DFT (r2SCAN) predicts that Br4 Cl2 Hf1 Tl2 in C2/m has a volume per atom of 31 Å³ per atom.

BEEF-vdW gives ordered Mg0.5Cd0.5Te in R3m (-2% axial strain in the [0001] direction) a volume per atom of 36 Å³ per atom.

PET-OMAD-S (machine-learned potential) gives WTiGe2 in P-6m2 a volume per atom of 16 Å³ per atom.

r2SCAN+rVV10 predicts that Hg1 Mg2 S5 Zn2 in I-4m2 (under 1.5 GPa pressure) has a volume per atom of 21 Å³ per atom.

MACE-MPA-0 (machine-learned potential) predicts that B2 Ni1 Y1 in Amm2 has a volume per atom of 14 Å³ per atom.

vdW-DF3-opt2 gives Mo3 Nb4 Ta2 W3 in I4/mmm a volume per atom of 17 Å³ per atom.

DFT (r2SCAN) predicts that BaPtAl3 in I4mm has a volume per atom of 22 Å³ per atom.

MACE-MPA-0 (machine-learned potential) gives Ag1 C1 Mn1 Sc2 in P4/mmm (+0.5% axial strain in the [001] direction) a volume per atom of 16 Å³ per atom.

PET-OMat-S (machine-learned potential) predicts that RuO2 in P42/mnm has a volume per atom of 11 Å³ per atom. In the lab, it shows a volume of 10.45 Å³/atom (diffraction).

DFT-LDA predicts that TiPt6Pd in P4/mmm (at 10 GPa) has a volume per atom of 14 Å³ per atom.

r2SCAN+D3(BJ)-ATM gives ordered NbSe0.5S1.5 in Cm a volume per atom of 21 Å³ per atom.

DFT (PBEsol) predicts that Fr2Na3I2Br3 in C2/m has a volume per atom of 38 Å³ per atom.

HSE06+D3 predicts that F2 O6 P2 Te1 in P-3 ((0001) in-plane biaxial strain of -0.5%) has a volume per atom of 15 Å³ per atom.

PBEsol+D3 predicts that Ba2 O8 Sn3 in C2/m ((001) in-plane biaxial strain of +1.5%) has a volume per atom of 16 Å³ per atom.

DFT (r2SCAN) gives Hf2Pd in I4/mmm a volume per atom of 19 Å³ per atom. In the lab, it shows a volume of 19.48 Å³/atom (diffraction).

optPBE-vdW predicts that Pt2 S2 Te4 Zr1 in P3m1 (under 1 GPa pressure) has a volume per atom of 25 Å³ per atom.